Calculations on a sheet of GeCr2SiSe6 (space group R3) (2 layers) with rVV10 yield an electron affinity of 4.91 eV. Calculations on a (010)-oriented SrSnS2 surface (space group P21/c) (17.5 Å thick film) with DFT (r2SCAN) yield an electron affinity of 2.17 eV. With hybrid DFT (HSE06), we obtain for a (11-20)-oriented ordered Sc0.5Al0.5N surface (space group P3m1) (10.0 Å thick film) an electron affinity of 1.74 eV. Calculations on the (001) surface of chlorargyrite (AgCl) (5.6 Å thick film) with DFT (r2SCAN) yield an electron affinity of 4.16 eV. Measurements on AgCl (Fm-3m) find an electron affinity of 3 eV. Calculations on a (11-20)-oriented LaYO3 surface (space group P3m1) (7.6 Å thick film) with DFT (PBEsol) yield an electron affinity of 1.29 eV. Calculations on a 2D slab of HfSSe (space group P3m1) (3-layer slab) with DFT-LDA (remark: doubtful) yield an electron affinity of 5.36 eV. With PBEsol+D3(BJ), we obtain for a (11-20)-oriented Ga2NAs surface (space group P3m1) (5.4 Å thick film) an electron affinity of 4.50 eV. With DFT (r2SCAN), we obtain for a 2D slab of SnSb2Te4 an electron affinity of 4.21 eV. With DFT (PBE), we obtain for a (010) slab of ordered Sn0.5Si0.5O2 (~10 Å thick ({110} of the parent tetragonal lattice)) an electron affinity of 5.74 eV. Calculations on a (100)-oriented ordered Si0.5Ge0.5 surface (space group I-4m2) (H-passivated thin film, t = 7.8 Å) with DFT (r2SCAN) yield an electron affinity of 3.37 eV. Calculations on a (110)-oriented InP surface (10.4 Å thick film) with PBE0@PBE yield an electron affinity of 3.62 eV. Experimentally, it has an electron affinity of 4.4 eV ((110) face, derived from the photoelectric threshold). With DFT (r2SCAN), we obtain for a 2D slab of MoSeTe (remark: doubtful) an electron affinity of 4.93 eV.